DFT results

We ran r2SCAN on a Ga dopant on an In site (GaIn) (site 2 of 3) in monoclinic AlIn₃Sc₂N₆ in Pm (1 in 6) and found that its calculated largest gap near E_F is 2.366 eV and its calculated E_LUMO − E_HOMO is 2.366 eV.
When an As dopant on a S site (AsS) in rhombohedral Cd₂SSe in R3m (under +0.5% of biaxial strain in the (0001) plane ({111} on the underlying cubic axes), 1 in 7) is calculated with PBEsol, the calculated largest gap near E_F is 0.537 eV and the calculated E_LUMO − E_HOMO is 0.000 eV.
When the neutral H interstitial (Hᵢ) in monoclinic hafnium zirconate in Pc (24-atom cell) is calculated with PBEsol, the calculated largest gap near E_F is 3.835 eV and the calculated E_LUMO − E_HOMO is 0.000 eV.
Experimentally, undoped Ga0.5In0.5P (CuPt-ordered, R3m) has a band gap of 1.85 eV (298 K, ordered alloy, smallest gap observed). We ran PBEsol on Pb substituting for Ga in CuPt-ordered InGaP2 in R3m (under +1.5% of biaxial strain in the (0001) plane ({111} on the underlying cubic axes), 14.3% Pb) and found that its calculated largest gap near E_F is 0.345 eV and its calculated E_LUMO − E_HOMO is 0.000 eV.
In the lab, undoped ZrO2 (P21/c) shows a band gap of 5.5 eV. We ran r2SCAN+D3(BJ)-ATM on a neutral vacancy on the O sublattice (VO) (4-fold site) in monoclinic zirconium(IV) oxide (24-atom cell) and found that its calculated largest gap near E_F is 2.468 eV and its calculated E_LUMO − E_HOMO is 1.340 eV.
We ran r2SCAN on monoclinic Al₂Ga₄As₅Sb in Pm and found that its calculated largest gap near E_F is 0.613 eV and its calculated E_LUMO − E_HOMO is 0.613 eV.
When orthorhombic ZnMgSSe in Pmm2 is calculated with PBE0@PBE, the calculated largest gap near E_F is 3.667 eV and the calculated E_LUMO − E_HOMO is 3.667 eV.
When Sb substituting for Mg in HgMgSe2 in P3m1 (1 in 9) is calculated with r2SCAN, the calculated largest gap near E_F is 0.564 eV and the calculated E_LUMO − E_HOMO is 0.000 eV.
When a nanosheet of WSeTe (under +1.2% of biaxial strain in its plane) is calculated with r2SCAN+rVV10, the calculated largest gap near E_F is 1.453 eV and the calculated E_LUMO − E_HOMO is 1.453 eV.
When neutral I on the Ag site (IAg) in orthorhombic Ag₂CsI₃ in Cmcm (24-atom cell) is calculated with r2SCAN, the calculated largest gap near E_F is 1.615 eV and the calculated E_LUMO − E_HOMO is 1.615 eV.
When undoped HfO2 (monoclinic, P21/c) is measured, the band gap is 5.8 eV. When W substituting for Hf in monoclinic HfO2 in P21/c (1 in 8) is calculated with HSE06@PBE, the calculated largest gap near E_F is 2.850 eV, the calculated E_LUMO − E_HOMO is 2.379 eV, the total spin moment per cell is 2 Bohr magnetons and the maximum spin magnetic moment on a single atom is 1.346 Bohr magnetons.
When neutral Si on the C site (SiC) (site 4 of 5) in trigonal Hf₂Si₃C₅ in P3m1 (30-atom cell) is calculated with r2SCAN, the calculated largest gap near E_F is 1.059 eV and the calculated E_LUMO − E_HOMO is 1.059 eV.